When the magnesium nickel oxide MgNiO₃ (space group R3̄, #148) is calculated with r²SCAN+U, the pressure coefficient of the highest-frequency mode is 4.2 cm-1/GPa, the Grüneisen parameter of the highest-frequency mode is 1.14, the lowest mode gamma of vibrations at 50 cm-1 or higher is 0.64 and the volumetric elastic modulus is 186 GPa.
When antiperovskite Y₃SnC is calculated with r²SCAN, the pressure coefficient of the highest-frequency mode is 7.8 cm-1/GPa, the Grüneisen parameter of the highest-frequency mode is 1.63, the lowest mode gamma of vibrations at 50 cm-1 or higher is 0.9 and the volumetric elastic modulus is 87 GPa.
When the scandium manganese silicide ScMnSi (space group P6̄2m, #189) is calculated with r²SCAN, the pressure coefficient of the highest-frequency mode is 6.0 cm-1/GPa, the Grüneisen parameter of the highest-frequency mode is 1.59, the lowest mode gamma of vibrations at 50 cm-1 or higher is 0.9 and the volumetric elastic modulus is 97 GPa.
We ran r²SCAN+rVV10 on Bi₃SbTe₆ (space group R3̄m, #166) and found that its pressure coefficient of the highest-frequency mode is 2.1 cm-1/GPa, its Grüneisen parameter of the highest-frequency mode is 0.40, its lowest mode gamma of vibrations at 50 cm-1 or higher is 0.2 and its volumetric elastic modulus is 28 GPa.
We ran r²SCAN on Sb₂O₃ (space group Pccn, #56) and found that its pressure coefficient of the highest-frequency mode is -6.5 cm-1/GPa, its Grüneisen parameter of the highest-frequency mode is -0.20, its lowest mode gamma of vibrations at 50 cm-1 or higher is -1.2 and its volumetric elastic modulus is 22 GPa. In experiments on it, the bulk modulus is 27 GPa (powder, high-pressure X-ray diffraction).
We ran r²SCAN on half-Heusler TiRhSb and found that its pressure coefficient of the highest-frequency mode is 3.2 cm-1/GPa, its Grüneisen parameter of the highest-frequency mode is 2.18, its lowest mode gamma of vibrations at 50 cm-1 or higher is 1.82 and its volumetric elastic modulus is 155 GPa.
When antiperovskite Mn3SnN (space group Pm-3m) is calculated with r²SCAN, the pressure coefficient of the highest-frequency mode is 9.5 cm-1/GPa, the Grüneisen parameter of the highest-frequency mode is 1.76, the lowest mode gamma of vibrations at 50 cm-1 or higher is 1.37 and the volumetric elastic modulus is 89 GPa.
We ran r²SCAN+U on the calcium nickel oxide CaNi₄O₈ (space group R3̄m, #166) and found that its pressure coefficient of the highest-frequency mode is 2.4 cm-1/GPa, its Grüneisen parameter of the highest-frequency mode is 0.36, its lowest mode gamma of vibrations at 50 cm-1 or higher is -0.06 and its volumetric elastic modulus is 99 GPa.
When Sn₃(PO₄)F₃ (space group R3, #146) is calculated with r²SCAN, the pressure coefficient of the highest-frequency mode is 10.2 cm-1/GPa, the Grüneisen parameter of the highest-frequency mode is 0.17 and the volumetric elastic modulus is 17 GPa.
When CaGaO(BO₃) (space group Ccc2, #37) is calculated with r²SCAN, the pressure coefficient of the highest-frequency mode is 6.8 cm-1/GPa, the Grüneisen parameter of the highest-frequency mode is 0.44, the lowest mode gamma of vibrations at 50 cm-1 or higher is -4.3 and the volumetric elastic modulus is 88 GPa.
When La2Rh6P (space group Fm-3m) is calculated with r²SCAN, the pressure coefficient of the highest-frequency mode is 4.2 cm-1/GPa, the Grüneisen parameter of the highest-frequency mode is 1.74, the lowest mode gamma of vibrations at 50 cm-1 or higher is 1.0 and the volumetric elastic modulus is 157 GPa.
When Ti₃C₂N (space group Immm, #71) is calculated with r²SCAN, the pressure coefficient of the highest-frequency mode is 3.0 cm-1/GPa, the Grüneisen parameter of the highest-frequency mode is 1.19, the lowest mode gamma of vibrations at 50 cm-1 or higher is 1.19 and the volumetric elastic modulus is 276 GPa.
We ran r²SCAN on Bi₂O₂Te (space group I4/mmm, #139) and found that its pressure coefficient of the highest-frequency mode is 6.0 cm-1/GPa, its Grüneisen parameter of the highest-frequency mode is 1.19, its lowest mode gamma of vibrations at 50 cm-1 or higher is 0.77 and its volumetric elastic modulus is 78 GPa.
When the silver cobalt aluminum fluoride Ag₂CoAlF₇ (space group P1̄, #2) is calculated with r²SCAN+U, the pressure coefficient of the highest-frequency mode is 7.6 cm-1/GPa, the Grüneisen parameter of the highest-frequency mode is 0.96 and the volumetric elastic modulus is 78 GPa.
We ran r²SCAN+rVV10 on InGeSe₃ (space group P3̄1m, #162) and found that its pressure coefficient of the highest-frequency mode is 3.1 cm-1/GPa, its Grüneisen parameter of the highest-frequency mode is 0.25, its lowest mode gamma of vibrations at 50 cm-1 or higher is -0.2 and its volumetric elastic modulus is 26 GPa.
When the copper zirconium titanium oxide CuZrTiO₅ (space group P2₁2₁2₁, #19) is calculated with r²SCAN, the pressure coefficient of the highest-frequency mode is 2.3 cm-1/GPa, the Grüneisen parameter of the highest-frequency mode is 0.48, the lowest mode gamma of vibrations at 50 cm-1 or higher is -1.15 and the volumetric elastic modulus is 154 GPa.